Simulation summary

formula & space group & system & experiment & method & remark & result \\
\hline
Te2MoO9 & Cmmm & - & - & GGA-PBE & - & formation energy -1.1 eV atom⁻¹ \\
BaSrTi2O6 & I4mm & - & - & GGA-PBE & doubtful: the cell's symmetry or starting geometry may have kept it from a lower structure & average electron effective mass 0.64 m0 \\
InAl3P4 & P3m1 & +1% biaxial strain in the (11-20) plane & - & GGA-PBEsol & - & average electron effective mass 0.41 m0 \\
epsilon-Cu3Sn & Pmmn & +3.6% biaxial strain in the (001) plane, other dimensions held & - & GGA-PBEsol & - & mean nearest-neighbour distance 2.633 Å; minimum distance from Sn to its nearest neighbors 2.747 Å; maximum first-shell bond length around tin 2.827 Å \\
Ca2CdCuS4 & P4/mmm & - & - & LDA & - & V/N 20 Å³ per atom \\
GeSb2SeTe3 & - & 2D sheet, +2% uniaxial strain along a shortest lattice vector & - & GGA-PBE & - & average electron effective mass 0.11 m0 \\
HfV3O8 & Immm & at 3 GPa & - & GGA-PBE & - & V/N 11 Å³ per atom \\
Cd2MgSeTe2 & P3m1 & +2% biaxial strain in the (0001) plane & - & GGA-PBE & - & computed bandgap energy 0.5 eV \\
ThV2H2 & P6/mmm & on the lattice of ThCu2H2 & - & optB86b-vdW & - & computed bandgap energy 0.0 eV \\
FeAl & Pm-3m & - & ordered moment = 0 μB (for Fe) & GGA-PBE & - & electronic density of states near the Fermi level (within about 0.2 eV) 1.100 states/eV per atom; average Fermi velocity 3.066 10⁵ m/s; spin polarisation of the electronic states near the Fermi level -78.01 %; max. atomic spin moment ms 0.817 Bohr magnetons \\
W3Ta4 & R3m & - & - & r2SCAN+rVV10 & doubtful: it includes the strain energy of another functional's geometry & formation energy 0.3 eV atom⁻¹ \\
Ag2PbO2 & C2/c & -1% uniaxial strain along [100] & - & HSE06@PBE & - & computed bandgap energy 2.4 eV \\
SnGe2Te3 & I4/mmm & at 6 GPa & - & LDA & - & computed bandgap energy 0.0 eV \\
Sr2Fe2O5 & P4/mmm & spins alternating (100) planes & Sr2Fe2O5 (Pnma): ordered moment = 4.5 μB (for Fe, 77 K) & GGA-PBEsol & - & electronic density of states near the Fermi level (within about 0.2 eV) 0.285 states/eV per atom; spin polarisation of the electronic states near the Fermi level -54.23 %; max. atomic spin moment ms 4.085 Bohr magnetons \\
MnCo3 & Pm-3m & - & Co0.75Mn0.25 (alloy, Fm-3m): saturation moment per atom = 0.5 μB (magnetisation) & LDA & doubtful & magnetic moment per atom 0.0 μ_B/atom \\
Hf4ZrS10 & - & sheet, +2% uniaxial strain in its plane, at right angles to a shortest lattice vector & - & LDA & - & VBM depth below vacuum 6.4 eV \\
TaVSe5 & Pm & - & - & GGA-PBE & doubtful: the gap is so narrow that the bands may be inverted & directionally averaged hole effective mass (harmonic mean) 1.400 m0 \\
Ba2SrSn3O9 & P4/mmm & -1.5% biaxial strain in the (001) plane & - & GGA-PBEsol & - & lattice constant a 4.043 Å; c lattice constant 12.42 Å; density 7.053 g/cc; mean nearest-neighbour distance 2.198 Å; minimum distance from Ba to its nearest neighbors 2.859 Å; maximum first-shell bond length around barium 2.921 Å \\
Sr2NbPbO6 & P4/mmm & - & - & MACE-MPA-0 (machine-learned potential) & - & lowest zone-center optical phonon frequency (negative if imaginary) -208.6 cm^-1 \\
GeIn3SbSe7 & P3m1 & - & - & HSEsol & - & computed Eg^dir 0.961 eV \\
WSiC2 & P63mc & -1.2% biaxial strain in the (10-10) plane & - & GGA-PBE & - & electronic density of states near the Fermi level (within about 0.2 eV) 0.455 states/eV per atom; energy difference ΔE with respect to the unstrained lattice 5.255 meV per atom; avg. in-plane stress (+ = tension) -5.506 GPa \\
LuNi2Si2 & I4/mmm & - & - & GGA-PBEsol & - & V/N 14 Å³ per atom \\
Mg2HgO3 & Immm & - & - & SevenNet-l3i5 (machine-learned potential) & - & formation energy -1.7 eV atom⁻¹ \\
CuPt-ordered In0.5Al0.5P & R3m & -1.5% biaxial strain in the (0001) plane & In0.5Al0.5P (alloy, F-43m): smallest direct gap = 2.61 eV (film, 6e+17 carriers per cm³, p-type cladding layer in laser structure, photoreflectance) & HSE06@PBE & - & computed bandgap energy 1.9 eV \\
CoNiCuAl3 & Amm2 & - & - & GGA-PBEsol & - & formation energy -0.5 eV atom⁻¹ \\
Ta2WRu & P4/mmm & - & - & GGA-PBEsol & - & lowest zone-center optical phonon frequency (negative if imaginary) 100.6 cm^-1 \\
cubic SbRb3 & Fm-3m & - & - & GGA-PBE & - & V/N 45 Å³ per atom \\
h-ScN & P63/mmc & - & ScN (Fm-3m): band gap = 0.9 eV & HSE06 & - & computed bandgap energy 1.4 eV \\
IrV2RuO6 & R3 & - & - & LDA & doubtful: it includes the strain energy of another functional's geometry & formation energy -1.8 eV atom⁻¹ \\
rock-salt HfN & - & -1.6% biaxial strain in the (001) plane & - & GGA-PBEsol & - & electronic density of states near the Fermi level (within about 0.2 eV) 0.300 states/eV per atom; average Fermi velocity 10.92 10⁵ m/s \\
α-Al2O3 & R-3c & - & band gap = 8.8 eV (α, direct) & HSE06+D3(BJ) & - & computed bandgap energy 7.7 eV \\
Pb2SSe & R-3m & started as Cm & - & SevenNet-l3i5 (machine-learned potential) & - & formation energy -0.6 eV atom⁻¹ \\